Q: What does PET-OMat-S (machine-learned potential) give for MgAc4HgGe2 (R-3m, no. 166) (remark: without LO-TO splitting)?
A: The top zone-centre optical mode is 182 1/cm.

Q: What does rev-vdW-DF2 give for AlPS4 (P-42c, no. 112) ((001) biaxial strain, ε = +3%) (remark: without LO-TO splitting)?
A: The top zone-centre optical mode is 554 1/cm.

Q: What does MACE-MPA-0 (machine-learned potential) give for In3GaAl2N6 (Cm, no. 8) (remark: without LO-TO splitting)?
A: The top zone-centre optical mode is 698 1/cm.

Task: estimate the MACE-MPA-0 (machine-learned potential) result for θ-TaN (P-6m2, no. 187) (+1.6% strain applied along the [1-100] axis) (remark: without LO-TO splitting).
Answer: top zone-centre optical mode 436 1/cm

Q: What does DFT (PBEsol) give for CoAgAl2 (P4/mmm, no. 123) (same cell size and shape as CoCuAl2) (remark: without LO-TO splitting)?
A: The top zone-centre optical mode is 441 1/cm.

Q: What does DFT (PBEsol) give for HfZrGe2O8 (I-4m2, no. 119) ((001) biaxial strain, ε = -4.5%) (remark: without LO-TO splitting)?
A: The top zone-centre optical mode is 975 1/cm.

Q: What does GFN1-xTB (tight binding) give for α-Sn (Fd-3m) (remark: without LO-TO splitting)?
A: The top zone-centre optical mode is 214 1/cm.
In the lab, Sn (alpha-Sn, diamond structure, Fd-3m) shows a highest zone-centre phonon of 197 cm⁻¹ (film, Raman spectroscopy).

Task: estimate the CHGNet 0.3.0 (machine-learned potential) result for CsCl-type RuAl ((001) biaxial strain, ε = +3%) (remark: without LO-TO splitting).
Answer: top zone-centre optical mode 154 1/cm

Task: estimate the DFT (PBE) result for TiCrCN (P4/mmm) (remark: not the ground state; without LO-TO splitting).
Answer: top zone-centre optical mode 579 1/cm

Task: estimate the DFT (PBE) result for NaAsF6 (R-3) (remark: without LO-TO splitting).
Answer: top zone-centre optical mode 645 1/cm

Task: estimate the PET-OMat-S (machine-learned potential) result for AgAuCo2In8 (P422, no. 89) (remark: without LO-TO splitting).
Answer: top zone-centre optical mode 178 1/cm

Task: estimate the DFT-LDA result for SnMgO2 (P4mm, no. 99) (remark: without LO-TO splitting).
Answer: top zone-centre optical mode 610 1/cm

Task: estimate the MACE-MPA-0+D3(BJ) (machine-learned potential) result for Na2NbAsO6 (R32, no. 155) (remark: without LO-TO splitting).
Answer: top zone-centre optical mode 848 1/cm

Q: What does SevenNet-0 (machine-learned potential) give for Na2SeO (P31m, no. 157) (remark: without LO-TO splitting)?
A: The top zone-centre optical mode is 594 1/cm.

Task: estimate the rev-vdW-DF2 result for PbBrI (P3m1, no. 156) (remark: without LO-TO splitting).
Answer: top zone-centre optical mode 117 1/cm

Q: What does MACE-MPA-0 (machine-learned potential) give for HgCd2S2Se (P3m1, no. 156) (remark: without LO-TO splitting)?
A: The top zone-centre optical mode is 261 1/cm.